{"compound": "Zn₂HgCdS₄", "space_group": "Cm", "system": "-3.6% (010) biaxial strain", "method": "DFT-r2SCAN", "V/N [A^3/atom]": 22}
{"compound": "Cd2AsCl", "space_group": "P3m1", "method": "PW91", "V/N [A^3/atom]": 31}
{"compound": "SiPBr", "space_group": "Ima2", "method": "PBE+D3(BJ)", "V/N [A^3/atom]": 26}
{"compound": "TiW4Ru5", "space_group": "P4/mmm", "system": "+1.6% biaxial strain in the (001) plane", "method": "DFT-PBEsol", "V/N [A^3/atom]": 15}
{"compound": "Cd₄YPO₄", "space_group": "P4/mmm", "method": "DFT-r2SCAN", "V/N [A^3/atom]": 16}
{"compound": "HfTiS4", "space_group": "P-3m1", "system": "-1.2% uniaxial strain along [0001]", "method": "optB88-vdW", "V/N [A^3/atom]": 21}
{"compound": "titanium dioxide", "space_group": "P3₂21", "method": "DFT-PBEsol", "V/N [A^3/atom]": 20, "measured": "TiO2 (P42/mnm): volume = 10.39 Å³/atom (diffraction)"}
{"compound": "VHoSr₂O₆", "space_group": "Fm-3m", "method": "PBE+U", "V/N [A^3/atom]": 14}
{"compound": "AuInO2", "space_group": "P4/mmm", "method": "rVV10", "V/N [A^3/atom]": 16}
{"compound": "In3GaO6", "space_group": "R3", "method": "PET-OMAD-S (machine-learned potential)", "V/N [A^3/atom]": 12}
{"compound": "TiSSe", "space_group": "P3m1", "method": "PBE+D3(BJ)", "V/N [A^3/atom]": 19}
{"compound": "Sn", "space_group": "Pm-3m", "method": "DFT-r2SCAN", "V/N [A^3/atom]": 29, "measured": "Sn (I41/amd): volume = 27.05 Å³/atom (diffraction)"}